Computed values

According to PBEsol, rhombohedral GaBAs₂ [R3m] has a θ_D from elastic constants of 438.5 K. According to PBEsol, galena (lead sulphide) has an average volume per atom of 25.7 Å³ per atom. Experimentally, PbS (Fm-3m) has a volume of 25.91 Å³/atom (150 K, diffraction). At the BLYP+D3(BJ) level, defect chalcopyrite zinc gallium sulfide shows a direction-averaged hole mass m_h (harmonic mean) of 0.455 m₀. According to PBEsol, rhombohedral Al₄PSb₃ [R3m] (remark: without LO-TO splitting) has a highest phonon wavenumber at q = 0 (without LO–TO splitting) of 414 cm-1. At the PBEsol level, B2 AlPt [Pm3̄m] shows an enthalpy of formation of -0.94 eV per atom. In the lab, AlPt (P213) shows a formation enthalpy of -47.95 kcal/mol (298 K). According to LDA, cubic caesium bromide [Pm3̄m] (on the lattice of CsCl) has a Hill-averaged shear modulus G_H of 19.14 GPa, a VRH Young's modulus of 49.37 GPa, a C11 of 55.69 GPa, a C12 of 30.93 GPa and a C44 of 25.63 GPa. Experimentally, CsBr (Pm-3m) has a C11 of 34.4 GPa (at 4.2 K, on a single crystal) and a C12 of 10.3 GPa (at 4.2 K, on a single crystal). Experimentally, unstrained CsBr (cubic, Pm-3m) has a shear modulus of 8.8 GPa (polycrystal, 293 K) and a Young's modulus of 23 GPa (polycrystal, 293 K). According to PBEsol, rhombohedral AlBAs₂ [R3m] has a θ_D from elastic constants of 468.7 K. According to Stillinger-Weber (force field), zinc-blende CdTe [F-43m] (at 1 GPa) has an average volume per atom of 33.3 Å³ per atom. As measured, CdTe (F-43m) at ambient pressure has a volume of 34.01 Å³/atom (diffraction). According to LDA, rock-salt rubidium iodide [Fm3̄m] has an average volume per atom of 44.8 Å³ per atom. Measurements on it find a volume of 49.21 Å³/atom (diffraction). According to PBEsol, tetragonal Hf₂ZrC₂N [I4mm] has a length of lattice vector a of 3.245 Å, a c lattice constant of 13.78 Å, a ρ_calc of 11.12 g/cc and a nearest-neighbor distance averaged over all atoms of 2.273 Å. According to PBE0@PBE, tetragonal InYAl₂N₄ [I4̄] has a calculated smallest direct gap of 4.054 eV. According to PBEsol, trigonal Pt₂Al₃ [P3̄m1] has a resistivity ρ at 300 K of 6.2 μΩ cm. According to PBE, B2 muriate of potash has a calculated smallest direct gap of 5.022 eV. When KCl (NaCl structure, Fm-3m) is measured, the band gap is 8.5 eV (approximate value). At the PET-MAD-S 1.6 (machine-learned potential) level, tetragonal MoPd₃ [I4/mmm] shows a C44 of 105.3 GPa, a Poisson's ratio (Voigt–Reuss–Hill average) of 0.319, a polycrystalline longitudinal elastic wave velocity v_l of 5.006 km s⁻¹, a polycrystalline transverse sound velocity of 2.580 km s⁻¹ and a θ_D from elastic constants of 350.0 K. At the PBEsol level, cubic LiRuGa₂ [Fm3̄m] shows a density of electronic states g(E) within roughly 0.2 eV on either side of the Fermi level of 0.414 states/eV per atom, an average electron speed at the Fermi level of 7.138 10⁵ m/s, a Hill-averaged shear modulus G_H of 48.02 GPa, a VRH Young's modulus of 128.4 GPa, a C11 of 153.2 GPa and a C12 of 120.8 GPa. According to PET-MAD-S 1.6 (machine-learned potential), trigonal GaBP₂ [P3m1] (remark: doubtful) has a lattice thermal conductivity at 300 K, averaged over x, y and z of 61.25 W m⁻¹ K⁻¹, an in-plane (⊥ c) lattice thermal conductivity at 300 K of 64.15 W m⁻¹ K⁻¹, a κ_L along the c axis at 300 K of 55.44 W m⁻¹ K⁻¹ and a lattice thermal conductivity (κ_xx + κ_yy + κ_zz)/3 at 300 K with one isotope per element of 65.95 W m⁻¹ K⁻¹. At the PBEsol level, rhombohedral ZrTa₂B₆ [R3̄m] shows a ρ_calc of 10.23 g/cc, a nearest-neighbor distance averaged over all atoms of 2.008 Å, a length of lattice vector a of 5.391 Å, a c lattice constant of 10.02 Å, an avg. distance from Zr to its 12 NNs of 2.457 Å and an avg. distance from Ta to its 12 NNs of 2.452 Å. At the PET-OMAD-S (machine-learned potential) level, LiScAl6 [Fm-3m] shows an average volume per atom of 16.6 Å³ per atom. According to LDA, rock-salt lanthanum monotelluride has a C44 of 7.72 GPa and a Poisson's ratio (Voigt–Reuss–Hill average) of 0.337. At the PET-OMat-S (machine-learned potential) level, rhombohedral aluminium carbide (+1.5% uniaxial strain along [0001]) shows an average volume per atom of 11.8 Å³ per atom. Experimentally, unstrained Al4C3 (R-3m) has a volume of 11.42 Å³/atom (diffraction). At the PET-OMAD-S (machine-learned potential) level, cubic CsK₃Br₄ [Pm3̄m] shows a polycrystalline transverse sound velocity of 1.508 km s⁻¹ and a θ_D from elastic constants of 147.7 K. According to WC, zinc-blende boron monophosphide [F4̄3m] has an average volume per atom of 11.6 Å³ per atom. When it is measured, the volume is 11.77 Å³/atom (diffraction). At the PBEsol level, rock-salt strontia [Fm3̄m] shows an average electron effective mass of 0.50 m₀. Experimentally, SrO (Fm-3m) has an electron mass of 0.77 m_e (polaron, Hall mobility). At the SevenNet-0 (machine-learned potential) level, tetragonal In₂BPAs₂ [I4̄m2] shows an incompressibility of 59 GPa.